Computed values

TaPt2 in Immm, #71 / PET-MAD-S 1.6 (machine-learned potential) / volume per atom 15.8 Å3/atom; vs measured: TaPt2 (Cmcm): volume = 15.90 Å³/atom (diffraction)
Mg2ScCd in I4/mmm, #139 / GGA-PBEsol / volume per atom 21.4 Å3/atom
RbNbCl6 in R-3, #148 / r2SCAN meta-GGA / volume per atom 28.1 Å3/atom
ordered Cd0.5Zn0.5S0.75Se0.25 in Cm, #8 / SOGGA11 / volume per atom 24.9 Å3/atom
Co2FeSi in Pm-3m / GGA-PBEsol / volume per atom 10.6 Å3/atom
Ti5Mn4Fe in P4/mmm, #123 / r2SCAN meta-GGA (remark: doubtful) / volume per atom 13.6 Å3/atom
Ca2RhAl3 in P63/mmc / PET-OMat-S (machine-learned potential) / volume per atom 20.0 Å3/atom
PdNiIn2Bi in P3m1, #156 / MACE-MPA-0 (machine-learned potential) / volume per atom 21.0 Å3/atom